Computed values

- Fe3Pd2Ni in Imma: r2SCAN+rVV10 net magnetization 1.76 μ_B/atom
- Co2Ga2Se5 in P-3m1, #164: rVV10 net magnetization 0.22 μ_B/atom
- CrTi5HfN7 in R3m, #160: DFT (PBEsol) net magnetization 0.15 μ_B/atom
- MnO in Cm, #8, P = 2 GPa: BLYP net magnetization 0.00 μ_B/atom
- Co2Pt2Ni7 in C2/m, #12: v2-sregTM net magnetization 0.81 μ_B/atom
- UAu2B2C in I4/mmm: DFT (r2SCAN) net magnetization 0.00 μ_B/atom
- MnCoGe in P63/mmc, #194, uniaxial strain ∥ [11-20]: -2.25%: SOGGA net magnetization 0.94 μ_B/atom [experiment: unstrained MnCoGe (P63/mmc): net moment 0.927 μB/atom]
- TiIrCo4 in F-43m, #216, uniaxial strain ∥ [001]: +1.2%: DFT (r2SCAN) (remark: doubtful) net magnetization 1.16 μ_B/atom
- Ti5Co3 in P4/mmm, #123, P = 12 GPa: DFT (PBEsol) net magnetization 0.04 μ_B/atom
- CoMn2NbO6 in P1, #1: optB86b-vdW net magnetization 0.20 μ_B/atom
- MnIr2Al3 in P4/mmm, #123, (110) plane strained biaxially by -3.6%: optB86b-vdW net magnetization 0.24 μ_B/atom
- Sc3VN4 in P2/c, #13: DFT (r2SCAN) net magnetization 0.00 μ_B/atom
- Ni3AuC in Pm-3m, on the lattice of Ni3AuO: DFT (r2SCAN) net magnetization 0.19 μ_B/atom
- MgZrCoIn in F-43m, #216, using the MgZrIrIn cell parameters: DFT (PBEsol) (remark: doubtful) net magnetization 0.00 μ_B/atom
- Ni8In in I4/mmm, spins ferromagnetic: MS-B86bl net magnetization 0.47 μ_B/atom
- LiLa2RuO6 in P21/c, #14: hybrid DFT (HSE06) net magnetization 0.30 μ_B/atom
- Pd4Ni in R-3m, spins ferromagnetic: DFT (PBEsol) net magnetization 0.37 μ_B/atom
- ordered Fe3Sn0.5Si0.5 in P4/mmm, #123, uniaxial strain ∥ [110]: +3.6%: DFT (PBEsol) net magnetization 1.40 μ_B/atom
- FeRu2Rh in I-4m2, #119: DFT-LDA (remark: not the ground state) net magnetization 0.00 μ_B/atom
- monoclinic DyNbO4: DFT (r2SCAN) net magnetization 0.83 μ_B/atom
- Ni7Ge in P-6m2, #187, (0001) plane strained biaxially by +2.4%: HISS (remark: doubtful: the cell isn't fully relaxed) net magnetization 0.67 μ_B/atom
- MnPd2PtNi4 in P4/mmm, #123: mBEEF net magnetization 1.02 μ_B/atom
- HfNi7 in P-6m2, #187, +1.2% [1-100]/[0001] shear strain: DFT (PBEsol) net magnetization 0.15 μ_B/atom
- Cr3Ru in Pm-3n, #223, using the Cr3Co cell parameters: PBEsol+SOC net magnetization 0.00 μ_B/atom
- Rb2MnCl6 in Fm-3m, #225, tetrahedral spin order: PBEsol+U net magnetization 0.00 μ_B/atom
- MnTaMoIr in F-43m, #216: MS-B86bl (remark: doubtful) net magnetization 0.77 μ_B/atom
- MnSe in P-3m1, #164, +2% biaxial (0001) strain at constant perpendicular cell length: rev-vdW-DF2 net magnetization 0.00 μ_B/atom
- LaMnC2 in P41, #76: BLYP net magnetization 0.53 μ_B/atom
- FePd6Ru in P4/mmm, #123: DFT (PBEsol) (remark: doubtful) net magnetization 0.29 μ_B/atom
- CoRu in P-3m1, #164: DFT (PBEsol) (remark: doubtful) net magnetization 0.84 μ_B/atom
- CrPb2 in P6222, #180: AM05 net magnetization 1.43 μ_B/atom
- CsErCdTe3 in Cmcm, #63, uniaxial strain ∥ [001]: +1.5%: BEEF-vdW net magnetization 0.46 μ_B/atom